Computed values

[r²SCAN] CaMgAlPN4 (space group P31), (10-10) surface: surface energy = 2.11 J/m2
[r²SCAN] LiAlSi₂As₄ (space group Pna2₁): density = 3.72 g/cm³, cohesive energy = 3.61 eV/atom
[HSE06] CaTi₂O₅ (space group Pnma): calculated least direct gap = 5.43 eV, density = 3.25 g/cm³
[r²SCAN] Cu₅SbSiS₇ (space group P1): bulk modulus = 78 GPa
[r²SCAN] Ba₃C₁₁O₂ (space group C2/m) (remark: the magnetic order is undecided): largest atomic moment = 0.02 μB, magnetisation = 0.02 T, size of the spin polarisation at Fermi level = 12 %
[r²SCAN] Cd (space group Fm-3m): volume = 21.7 Å³/atom; vs measured: Cd (P63/mmc): volume = 21.59 Å³/atom (diffraction)
[r²SCAN] RbScO₂ (space group R3̄m): mean surface energy of the equilibrium shape = 0.48 J/m², share of the equilibrium shape on its main form of face = 85 %, flatness of the equilibrium shape = 1, elongation of the equilibrium shape = 1.12, sphericity of the equilibrium shape = 0.85, formation energy of a 5 nm particle = -2.870 eV per atom
[HSE06] ZrSiBr₂F₆ (space group P4̄2₁m): calculated least direct gap = 3.41 eV
[r2SCAN+rVV10] rutile ZnF2 (space group P42/mnm) (remark: or more): electrons' least distance to the next band, among the states near their edge = 5.00 eV, electrons' distance to the next band at their edge = 5.00 eV
[the study of adsorption in BEEF-vdW (on RPBE's structures)] Sc₂TaNb₂₀S₄₀ (space group P1̄), (001) surface, slab: large: spread of the adsorption energy of H over BEEF-vdW's ensemble = 0.21 eV
[r²SCAN] TiV₄₇Ga₁₅BC₁₆ (space group P1), (101̄) surface: surface energy = 2.26 J/m2
[r²SCAN] Nb₂ZnC (space group P6₃/mmc): energy of formation = -0.43 eV/atom